DFT results

the NiCuZn2(110) surface [#47] (t_film = 8.3 Å) was studied in GGA-PBEsol, where its surface energy equals 1.5 J/m2.
Within MACE-MPA-0 (machine-learned potential), Hf4Ni4AlSn [P4/m] is found to have a volume of 16 Å³/atom.
Within PET-OMAD-S (machine-learned potential), Ga substituting for Si (site 6 of 9) in GeSi9 [Cm] (1 in 27) is found to have a substitution energy of 0.3 eV.
the FeB-type titanium monosilicide(001) surface (t_film = 10.0 Å) was studied in GGA-PBE, where its mean distance to the nearest neighbour equals 2.468 Å, its distance between the film's outermost nuclei equals 9.193 Å and its shortest distance between two atoms equals 2.382 Å.
Within GGA-PBE, the β-gallium mononitride(110) surface (t_film = 6.4 Å) (remark: doubtful: it includes the strain energy of another functional's geometry) is found to have a surface energy of 1.7 J/m2.
Within PBE+D3(BJ), a free-standing 2D crystal of W2NbS4Se2 [#8] (2 layers thick) is found to have a work function of 5.6 eV.
the zinc blende gallium(III) antimonide(110) surface [#216] (t_film = 8.8 Å) was studied in LDA, where its calculated band gap equals 0.4 eV. In the lab, bulk GaSb (zinc blende, F-43m) shows a band gap of 0.72 eV (300 K, optical absorption).
A free-standing 2D crystal of 4H-stannic sulfide [#186] (1 ML) was studied in SCAN, where its ionization energy equals 7.1 eV. Measurements on SnS2 (P-3m1) find an ionisation energy of 6.44 eV (single crystal, 300 K, slight surface contamination, possible band bending, XPS).
Within HSE06@PBE, the fluorite-type strontium dichloride(110) surface [#225] (t_film = 12.2 Å) is found to have a calculated band gap of 5.8 eV. As measured, bulk SrCl2 (Fm-3m) has a band gap of 7.5 eV.
Within MACE-MPA-0 (machine-learned potential), In2ScAlO6 [#8] is found to have a volume of 12 Å³/atom.
Within r²SCAN, HfWO4 [#65] (remark: doubtful) is found to have a density of states within about 0.4 eV of the Fermi level of 0.591 states/eV per atom.
A free-standing 2D crystal of 3R-molybdenum(IV) telluride (1 ML) was studied in rVV10, where its electron affinity equals 4.0 eV. Experiment gives MoTe2 (P63/mmc) an electron affinity of 4.14 eV (film, 5.6 nm, UPS valence edge combined with the Tauc gap).
Within rev-vdW-DF2, InGaSe2 [P3m1] is found to have a volume of 27 Å³/atom.
In substituting for Sn in chalcopyrite BeSnAs2 [I-42d] (10% In) was studied in r²SCAN, where its lattice constant a equals 5.614 Å, its lattice constant c equals 11.27 Å, its mean distance from the doped site to its 4 nearest neighbours equals 2.621 Å and its change in volume per atom equals -0.152 %.
Within GGA-PBE, Sc2Sb2Se3Te3 [#6] is found to have a volume of 31 Å³/atom.
FeB-type manganese monoboride [#62] was studied in SevenNet-0 (machine-learned potential), where its volume equals 8 Å³/atom. Experimentally, it has a volume of 8.58 Å³/atom (diffraction).
NbMo [#65] was studied in optB88-vdW, where its density of states within about 0.2 eV of the Fermi level equals 0.628 states/eV per atom and its mean Fermi velocity equals 7.573 10⁵ m/s.
Within r²SCAN, a neutral Al-site vacancy (V_Al) in AlTaN2O [#9] (40 atoms per supercell) is found to have a net spin moment of the cell of 3 μB and a largest spin moment on one atom of 0.607 μB.
Within LAK, InGaSb2 [P3m1] (remark: doubtful: it includes the strain energy of another functional's geometry) is found to have an energy of formation of -0.2 eV/atom.
A sheet of 1T-HfSe2 [P-3m1] (3 layers) was studied in PBE+D3(BJ), where its cleavage energy equals 0.5 J/m2.
Neutral Mo on the W site (Mo_W) (site 1 of 3) in W3MoS6Se2 [#156] (relative to the pure elements, supercell of 36 atoms) was studied in PET-MAD-S 1.6 (machine-learned potential) (remark: doubtful: it includes the strain energy of another functional's geometry), where its defect formation energy equals -0.2 eV.
Within HSE06@PBE, HfSnGe4Si2O16 [C2/m] is found to have a calculated band gap of 4.0 eV.
Within GGA-PBEsol, C replacing N (C_N) (site 1 of 8) in Ge3Si3N8 [#6] (12.5% C doping) is found to have a lattice constant a of 7.973 Å, a lattice constant b of 2.980 Å, a lattice constant c of 8.019 Å, a mean distance from the doped site to its 3 nearest neighbours of 1.868 Å and a change in volume per atom of 2.557 %.
the Mo3CP2(10-10) surface [#155] (t_film = 6.2 Å) was studied in GGA-PBEsol, where its surface energy equals 2.5 J/m2.